Simulation summary

Crystal	Symmetry	Functional	Volume [Å³/atom]	experimental value
Ca4SbAsO	I4mm	r2SCAN+rVV10	24.0	-
Pb4Bi2Te7	R-3m	DFT (r2SCAN)	35.5	-
Ag2Se	Pnma, no. 62	DFT (r2SCAN)	20.4	Ag2Se (P212121): volume = 19.86 Å³/atom (290 K, diffraction)
TlBiTe2	R-3m, no. 166	r2SCAN+rVV10	34.7	-
MgSb2O6	P42/mnm, no. 136	DFT (r2SCAN)	11.2	volume = 10.97 Å³/atom (diffraction)
Bi3O5	C2/m	r2SCAN+rVV10	15.9	-
ScSn2	I41/amd	DFT (r2SCAN)	23.5	-
antiperovskite Fe3RhN	-	DFT (r2SCAN)	11.3	-
double perovskite Sr2LuRuO6	-	hybrid DFT (HSE06)	13.3	volume = 13.36 Å³/atom (diffraction)
NbW4	R-3m	r2SCAN+rVV10	16.1	-
Zr3MoN4	Pm-3m, no. 221	DFT (r2SCAN)	11.7	-
CuGaSeS	I212121, no. 24	r2SCAN+rVV10	19.9	-
RaMo2TeO9	P21, no. 4	DFT (r2SCAN)	14.5	-
NiPt2	Pnma	DFT (r2SCAN)	14.0	-
Fe2Ge3	R-3c, no. 167	DFT (r2SCAN)	15.6	-
Sc6Ni2Ru	Immm	DFT (r2SCAN)	18.9	-